Simulation summary

When unstrained MoNi3 (Pmmn) is measured, the volume is 11.90 Å³/atom (diffraction). Within r²SCAN+rVV10, MoNi3 (Pmmn) (+2.4% biaxial strain in the (010) plane) is found to have an average volume per atom of 11.8 A^3/atom.

Mg2CuInSe4 (P1) (Cm order with 46% unlike pairs) was studied in r2SCAN, where its average volume per atom equals 25.4 A^3/atom.

Within PET-MAD-S 1.6 (machine-learned potential), Sn5STe4 (Imm2) (at 6 GPa) is found to have an average volume per atom of 27.8 A^3/atom.

Within r²SCAN+D4, CH3F2NOS (No. 2) (under 1 GPa) is found to have an average volume per atom of 10.3 A^3/atom.

Within r2SCAN, NaInSbH (No. 186) is found to have an average volume per atom of 24.8 A^3/atom.

Within HSE06+D3, Zr2TiS4Se2 (No. 156) is found to have an average volume per atom of 22.9 A^3/atom.

In experiments on Cr3C2 (Pnma), the volume is 9.02 Å³/atom (diffraction). Cr3C2 (No. 63) was studied in HSE12, where its average volume per atom equals 8.5 A^3/atom.

When unstrained Sr2Fe2O5 (Ima2) is measured, the volume is 13.57 Å³/atom (diffraction). Sr2Fe2O5 (No. 57) (+0.8% uniaxial deformation along [010]) was studied in rigid-ion Morse (force field) (remark: doubtful: it relaxed to a cell whose proportions differ from the given one's by over 8%), where its average volume per atom equals 13.6 A^3/atom.